Simulation summary

We ran r2SCAN meta-GGA on Nb4Co2N (Fd-3m) and found that its formation enthalpy is -0.53 eV per atom. Experimentally, PtSi (Pnma) has a formation enthalpy of -120 kJ/mol (298.15 K). We ran r2SCAN meta-GGA on orthorhombic PtSi (Pnma) and found that its formation enthalpy is -0.69 eV per atom.